According to HSE06+D3(BJ)-ATM, tetragonal lanthanum arsenate (space group I4₁/amd) (8 GPa) has a theoretical smallest direct gap of 6.398 eV. According to MS2, hexagonal aluminum phosphide (space group P6₃mc) (fixed AlAs cell) has a theoretical smallest direct gap of 2.774 eV. In the lab, unstrained AlP (zincblende, F-43m) shows a smallest direct gap of 3.63 eV (4 K, optical). According to HSE06@PBE, orthorhombic Ge₅Si (space group Imm2) (+1.5% (001) biaxial strain, out-of-plane dimension fixed) has a theoretical smallest direct gap of 0.797 eV. According to DFT (LDA), trigonal WMoSeTe₃ (space group P3m1) (under biaxial strain of -0.75% in the (0001) plane) has a theoretical smallest direct gap of 0.777 eV. At the DFT (PBE) level, HfZrSi2O8 (space group Pmm2) shows a theoretical smallest direct gap of 3.071 eV. At the DFT (PBE) level, rhombohedral LiTlF₄ (space group R-3m) shows a theoretical smallest direct gap of 2.831 eV. According to HSE06@PBE, anatase-type ZrO2 (space group I41/amd) has a theoretical smallest direct gap of 6.062 eV. As measured, ZrO2 (monoclinic, P21/c) has a smallest direct gap of 5.3 eV (electron energy loss spectroscopy). At the HSE06@PBE level, trigonal Ga₅Al₃Se₈ (space group P3m1) shows a theoretical smallest direct gap of 1.973 eV. At the DFT (PBE) level, Sc5AlN6 (space group C2/m) (-1% uniaxial strain along [100]) shows a theoretical smallest direct gap of 0.745 eV. According to DFT (LDA), MgZnO2 (space group R-3m) has a theoretical smallest direct gap of 2.691 eV. As measured, MgZnO2 (alloy, P63mc) has a band gap of 4.5 eV (film). At the hybrid DFT (HSE06) level, tetragonal Mg₂SSe (space group P-4m2) (under biaxial strain of -2% in the (001) plane) shows a theoretical smallest direct gap of 3.825 eV. According to hybrid DFT (HSE06), a sheet of GeSc2Te4 (+2.4% uniaxial strain along a shortest lattice vector, other dimensions held) has a theoretical smallest direct gap of 1.614 eV. At the WC level, trigonal In₂AlAs₃ (space group P3m1) shows a theoretical smallest direct gap of 0.155 eV. At the r2SCAN+rVV10 level, hexagonal WMoS₄ (space group P-6m2) (under biaxial strain of +1.5% in the (0001) plane) shows a theoretical smallest direct gap of 1.440 eV. Experimentally, unstrained Mo0.5W0.5S2 (alloy, 2H, P63/mmc) has a smallest direct gap of 1.94 eV (80 K, reflectance spectroscopy). At the DFT (r2SCAN) level, TiSi4C5 (space group R3m) (at 4 GPa) shows a theoretical smallest direct gap of 1.851 eV. At the SCAN level, Al5P2As2Sb (space group I-4m2) (on the lattice of Ga5P2As2Sb) shows a theoretical smallest direct gap of 1.231 eV. According to PBEsol0, Ga2AlBAs4 (space group Pm) (-0.75% uniaxial strain along [100]) has a theoretical smallest direct gap of 2.006 eV. According to HSE06@PBE, monoclinic In₂GeHfO₇ (space group Cm) has a theoretical smallest direct gap of 4.137 eV. At the GW (G₀W₀@PBE) level, 2H-silicon carbide (space group P6₃mc) (under biaxial strain of +3% in the (0001) plane) shows a theoretical smallest direct gap of 4.516 eV. Measurements on unstrained SiC (cubic, F-43m) find a smallest direct gap of 6.0 eV (300 K). At the PBE0 level, monoclinic ZrTiCl₈ (space group P2) shows a theoretical smallest direct gap of 4.541 eV. At the WC level, Ba2BiTaO6 (space group C2/m) (-0.5% biaxial strain in the (100) plane) shows a theoretical smallest direct gap of 2.509 eV. Experiment gives Ba2BiTaO6 (R-3) a band gap of 3.2 eV (film, 40 nm, optical absorption). According to HSE06@PBE, orthorhombic Ge₂N₂O (space group Cmc2₁) (+1% axial strain in the [010] direction) has a theoretical smallest direct gap of 4.235 eV. According to hybrid DFT (HSE06), AgSbBr4 (space group P2/m) (at 1 GPa) has a theoretical smallest direct gap of 2.154 eV. At the hybrid DFT (HSE06) level, monoclinic InVP₂I₂ (space group Pm) shows a theoretical smallest direct gap of 0.996 eV. According to PBE0@PBE, monoclinic Al₈Te₂Se₃S₃ (space group Cm) (-2.25% (100) biaxial strain, out-of-plane dimension fixed) has a theoretical smallest direct gap of 2.234 eV. According to B3LYP, Pb2PNbO6 (space group Pmm2) (on the lattice of Pb2AsNbO6) has a theoretical smallest direct gap of 2.366 eV. At the DFT (PBE) level, Ta2O5 (space group Pmm2) (+1% biaxial strain in the (001) plane) shows a theoretical smallest direct gap of 2.587 eV. As measured, unstrained Ta2O5 (Amm2) has a band gap of 4.0 eV (powder, diffuse reflectance). At the hybrid DFT (HSE06) level, cubic sodium niobate shows a theoretical smallest direct gap of 3.828 eV. Experimentally, NaNbO3 (Pbcm) has a smallest direct gap of 4.45 eV (295 K, spectroscopic ellipsometry). At the DFT (PBEsol) level, tetragonal Cu₂CdSiSe₄ (space group I-4) shows a theoretical smallest direct gap of 0.426 eV. According to hybrid DFT (HSE06), cubic CaCdCo₄O₈ (space group F-43m) (under biaxial strain of +2% in the (001) plane) has a theoretical smallest direct gap of 3.600 eV. At the HSEsol level, ZnCdSeTe (space group Pmm2) shows a theoretical smallest direct gap of 1.464 eV. According to DFT (PBEsol), BaBrI (space group F-43m) has a theoretical smallest direct gap of 3.984 eV. In experiments on BaBrI (Pnma), the optical gap is 5.3 eV (78 K).